DFT results

[r2SCAN+U, quasi-harmonic to first order] CuNa₄O₃ (Cc, #9): mean linear thermal expansivity α (r2SCAN+U, T = 300 K) = 16.1 ppm/°C, mean linear thermal expansion coefficient from 300 to 1000 K calculated with r2SCAN+U = 18.2 ppm/°C, mean Grüneisen coefficient at room temperature using Hubbard-corrected r2SCAN = 0.98, αK_T at room temperature from r²SCAN+U = 2.42 MPa/K
[r2SCAN with the gap of HSE06, with independent particles] Li3BN2 (P42/mnm): film extinction coefficient at 532 nm = 0.00, refractive index n of the film at 532 nm = 1.97
[DFT-r2SCAN] Zr₈N₅ (P4̄m2, #115): minimum over directions of the phonon-limited resistivity ρ at room temperature (r2SCAN, with SOC correction if any) = 37.92 micro-ohm cm
[r2SCAN, for the best-conducting or the mean polarisation] Ti7TaC8 (Fm-3m) (remark: above a zero of ε1 at 0.95 eV that is too damped to count): lowest plasmon energy (best-conducting or mean polarization) = 11.81 eV
[r2SCAN, with independent particles] CuPdSr (Pnma, #62): film extinction coefficient at 365 nm = 2.37, refractive index n of the film at 365 nm = 2.05
[r2SCAN, from the optical spectrum] Pt₂ThGe₂ (P4/nmm, #129): Drude plasma energy ħω_p = 4.23 eV
[r2SCANh, of the electrons alone, at long wavelengths] β-Al2TiO5 (Cmcm): n_max − n_min = 0.093, index of refraction = 1.919 [experiment: refractive index = 1.98 (orthorhombic, at 589 nm, least principal value)]
[DFT-r2SCAN] A15 Cr₃Si: modulus of rigidity (G) = 160 GPa, E-modulus = 353 GPa [experiment: shear modulus = 137 GPa, Young's modulus = 351 GPa]
[r2SCAN+U] CrVP₄O₁₄ (P1, #1): modulus of rigidity (G) = 46 GPa, E-modulus = 113 GPa
[DFT-r2SCAN] magnesite (MgCO₃): formation enthalpy = -2.21 eV/atom [experiment: formation enthalpy = -1096 kJ/mol (trigonal)]
[DFT-PBEsol] Rh₃La₇ (P6₃mc, #186): density = 7.65 g/cm^3, decomposition energy (negative if stable) = -21 meV/atom, Fermi-level density of states = 1.09 per eV per atom
[r2SCAN+rVV10] Nb₃LaO₉ (C2/m, #12): net magnetic moment μ = 0.00 Bohr magnetons per atom